Computed values

Within DFT-r2SCAN, Nb substituting for Mg in MgO2 (space group Pa-3) (1 in 8) is found to have a net spin moment of the cell of 3 μB and a largest spin moment on one atom of 0.673 μB.

A neutral zinc vacancy in CaZn4Si3 (space group P4/mmm, No. 123) (32-site supercell) was studied in DFT-r2SCAN, where its mean outward shift of the defect site's first shell of neighbours equals -0.060 Å and its largest shift of a host atom equals 0.111 Å.

Within DFT-PBEsol, MgAl2Nb6C3 (space group Cm, No. 8) (remark: doubtful: it relaxed to a cell whose proportions differ from the given one's by over 8%) is found to have an energy of formation of -0.50 eV/atom.

Within HISS, Cd substituting for In (site 1 of 2) in ScInO3 (space group R3) (1 in 8) is found to have a calculated widest gap near the Fermi level of 4.562 eV, a calculated gap between filled and empty levels of 0.000 eV, a net spin moment of the cell of 1 μB and a largest spin moment on one atom of 0.156 μB.

A neutral gold-on-indium antisite defect in HfAu6In (space group C2/m, No. 12) (32-atom cell, μi = μi(pure element)) was studied in WC (remark: doubtful: it includes the strain energy of another functional's geometry), where its defect formation energy equals 0.63 eV.

A neutral F vacancy (site 2 of 2) in AgVF6 (space group P42/mcm) (32-atom cell) was studied in DFT-r2SCAN, where its net spin moment of the cell equals 1 μB and its largest spin moment on one atom equals 0.732 μB.

Within rev-vdW-DF2, a RhPd(11-20) slab (space group P3m1, No. 156) (slab thickness = 8.1 Å) (remark: doubtful: it includes the strain energy of another functional's geometry) is found to have a surface energy of 2.31 J/m2.

Within DFT-HSE06, a RbNaO(100) slab (space group P4/nmm, No. 129) (slab thickness = 6.1 Å) is found to have a calculated band gap of 1.78 eV.

A neutral arsenic vacancy (site 3 of 3) in Ca2Pt3CuAs4 (space group P-4m2, No. 115) (30-site supercell) was studied in OFR2, where its density of states within about 0.4 eV of the Fermi level equals 0.434 states/eV per atom.

Within DFT-r2SCAN, W substituting for Ge in thortveitite-type Sc2Ge2O7 (space group C2/m) (1 in 6) is found to have a calculated widest gap near the Fermi level of 3.592 eV and a calculated gap between filled and empty levels of 1.055 eV.

Within r2SCAN+D4, a two-dimensional (2D) nanosheet of In3GaSe3S (space group Pm, No. 6) (2L) (remark: doubtful) is found to have an electron affinity of 4.21 eV.

BaSr2Fe2SnO9 (space group P-3m1, No. 164) was studied in DFT-PBEsol, where its elastic constant C44 equals 81.84 GPa, its highest zone-centre vibration of the computed cell equals 741.5 cm⁻¹, its largest spin moment on one atom equals 2.989 μB, its Poisson's ratio (Hill average) equals 0.257, its longitudinal speed of sound in a polycrystal equals 6.463 km/s and its transverse speed of sound in a polycrystal equals 3.696 km/s.

Within DFT-PBEsol, an In3Ga2As4Sb(11-20) slab (space group R3m, No. 160) (slab thickness = 6.4 Å) is found to have an ionization energy of 4.93 eV.

Within HISS, a sheet of Pt3NiO8 (space group R-3m) (1 layer) is found to have an electron affinity of 6.51 eV.

Within DFT-PBEsol, Ag2AlGaCl2Br6 (space group P1, No. 1) is found to have a hole mass (harmonic mean over directions) of 2.215 m_e and an energy of mixing from AgGaClBr3 and AgAlClBr3 in the P1 structure of 0.073 meV/atom.

Within SOGGA11, a neutral niobium vacancy in ordered Ta0.5Nb0.5As (space group Imm2, No. 44) (biaxial ε∥ = -2.4% on (001) ≡ {001}_tet, 36 atoms/cell) (remark: doubtful) is found to have a net spin moment of the cell of 0.001 μB and a largest spin moment on one atom of 0.000 μB.

Within DFT-r2SCAN, the (311) surface of CrIr3 (space group Pm-3m) (3.4 Å film) (remark: doubtful) is found to have a density of states within about 0.2 eV of the Fermi level of 1.059 states/eV per atom, a spin polarisation near the Fermi level of 28.51 % and a largest spin moment on one atom of 3.261 μB.

Within DFT-r2SCAN, Al substituting for B in YFeCo3B (space group P6/mmm) (1 in 6) is found to have a lattice constant a of 5.051 Å, a lattice constant c of 6.941 Å, a mean distance from the doped site to its 6 nearest neighbours of 2.262 Å and a change in volume per atom of 2.938 %.

a PtSeTe(010) slab (space group C2/m, No. 12) (slab thickness = 4.0 Å) was studied in PET-OMat-S (machine-learned potential), where its surface energy equals 0.43 J/m2.

ordered Ga0.75Al0.25N (space group R3m, No. 160) was studied in SevenNet-l3i5 (machine-learned potential), where its volume equals 11.5 Å³/atom.

Within B3LYP, a neutral iodine vacancy (site 2 of 2) in CsAuI4O12 (space group C2, No. 5) (36-site supercell) is found to have a calculated widest gap near the Fermi level of 3.128 eV, a calculated gap between filled and empty levels of 3.128 eV, a net spin moment of the cell of 1 μB and a largest spin moment on one atom of 0.317 μB. Experiment gives undoped CsAuI4O12 (C2) a band gap of 2.6 eV.

Within HISS, lithium at the gallium position in V6IrGa (space group Pm-3, No. 200) (site fraction 1/4) is found to have a density of states within about 0.4 eV of the Fermi level of 0.606 states/eV per atom.

La6In2CN (space group Fm-3m, No. 225) was studied in DFT (LDA) (remark: doubtful: it includes the strain energy of another functional's geometry), where its energy of mixing from La3InN and La3InC in the Pm-3m structure equals 1.188 meV/atom.

Within DFT-PBEsol, the (100) surface of Nb5Sn (space group Cmmm) (9.2 Å film) is found to have a surface energy of 2.17 J/m2.

Within DFT-r2SCAN, LaAuGa2 (space group C2/m, No. 12) is found to have a volume of 22.2 Å³/atom.

Within DFT-r2SCAN, a TiRhCu(110) slab (space group I4mm, No. 107) (slab thickness = 4.4 Å) is found to have a work function of 4.45 eV.

Within DFT-PBEsol, a neutral F interstitial in Y3ScO6 (space group Cmc21) (40-atom cell) is found to have a net spin moment of the cell of 0.987 μB and a largest spin moment on one atom of 0.141 μB.

Within r2SCAN+SOC, Ni3ZnC (space group Pm-3m, No. 221) is found to have a density of states within about 0.4 eV of the Fermi level of 0.681 states/eV per atom.

Within DFT-r2SCAN, Ge2BiSbTe6 (space group Cm, No. 8) (remark: doubtful: it includes the strain energy of another functional's geometry) is found to have an energy of mixing from GeBiTe3 and GeSbTe3 in the C2/m structure of 1.420 meV/atom.

Within PET-MAD-S 1.6 (machine-learned potential), Sc4HfTi3Ir6 (space group Cm, No. 8) is found to have an energy of formation of -0.98 eV/atom.

a B19 WIr(001) slab (slab thickness = 19.2 Å) was studied in DFT-PBEsol, where its work function equals 5.19 eV.

Within r2SCAN+rVV10, a neutral selenium vacancy (site 6 of 6) in WMo3Se6Te2 (space group Cm, No. 8) (24-site supercell) is found to have a mean outward shift of the defect site's first shell of neighbours of -0.069 Å and a largest shift of a host atom of 0.088 Å.